Computed values

Q: What does r2SCAN give for C14 Laves phase NbFe$_2$ [P6$_3$/mmc]?
A: The bulk modulus is 174 GPa.

Task: estimate the r2SCAN result for Cr4MnFe2 [I4/mmm].
Answer: bulk modulus 96 GPa

Q: What does r2SCAN give for Th$_2$CoC$_2$ [I4/mmm]?
A: The bulk modulus is 137 GPa.

Task: estimate the r2SCAN result for ScF$_3$ [P6$_3$22].
Answer: bulk modulus 42 GPa
In the lab, ScF3 (Pm-3m) shows a bulk modulus of 60 GPa (powder, high-pressure diffraction in silicone oil).

Q: What does r2SCAN+U give for VOF [P4$_1$2$_1$2]?
A: The bulk modulus is 171 GPa.

Q: What does r2SCAN give for Ag$_{22}$Cd$_{14}$Zn$_8$S$_9$ [P-4m2]?
A: The bulk modulus is 81 GPa.

Task: estimate the r2SCAN result for TlBiTe$_2$ [R-3m].
Answer: bulk modulus 24 GPa

Task: estimate the r2SCAN result for TiMnAs [Pnma].
Answer: bulk modulus 114 GPa

Task: estimate the PBEsol result for Fe3CuAl2 [Amm2].
Answer: bulk modulus 167 GPa

Q: What does r2SCAN give for ordered In$_{0.25}$Al$_{0.75}$N [Cm]?
A: The bulk modulus is 189 GPa.

Task: estimate the r2SCAN+U result for Ca$_3$MgFe$_4$(CO$_3$)$_{10}$ [P1].
Answer: bulk modulus 48 GPa

Q: What does r2SCAN give for MnRu$_2$O$_6$ [P4$_2$/mnm]?
A: The bulk modulus is 253 GPa.